With vdW-DF-cx, we obtain for CoPd4In [Cmmm] (on the lattice of AuPd4In) a magnetic moment of 0.38 μB per atom.
When MoCuO4 (P-1) is measured, the volume is 11.13 Å³/atom (diffraction). Calculations on MoCuO$_4$-III with HSE06 (remark: not the ground state) yield a volume of 11.5 Å^3/atom.
Calculations on Cu2In2SiGeSe8 [C2] with LDA yield a computed minimum vertical band gap of 0.749 eV.
Calculations on monoclinic Ga$_2$Si$_2$O$_7$ [C2/m] with rMGGAC yield a computed band gap of 4.97 eV.
With MACE-MPA-0 (machine-learned potential), we obtain for NbRuCo4 [F-43m] a K$_0$ of 230 GPa.
Calculations on Sc4SiGeTe2 [P2/m] with r²SCAN-L yield a heat of formation of -1.08 eV/atom.
Calculations on trigonal Al$_2$InScN$_4$ [P3m1] (uniaxially strained by -3% along [0001]) with LDA yield a computed band gap of 1.87 eV.
With MS-B86bl, we obtain for tetragonal GaNiPt$_2$ [P4/mmm] a magnetic moment of 0.21 μB per atom.
With r2SCAN, we obtain for rhombohedral NiB$_4$ [R-3m] (-1.6% isotropic strain within the (0001) plane) a volume of 7.1 Å^3/atom.
With rSCAN, we obtain for orthorhombic TiNb$_3$O$_8$ [Pmmm] a near-Fermi-level density of states (DOS, window half-width ≈ 0.4 eV) of 0.498 states/eV per atom.
With vdW-DF2, we obtain for monoclinic Bi$_3$Ag$_7$ [C2/m] (remark: doubtful: it includes the strain energy of another functional's geometry) a heat of formation of 0.22 eV/atom.
Calculations on trigonal La$_2$Cs$_2$TeSe$_3$ [P3m1] with r2SCAN yield a K$_0$ of 31 GPa.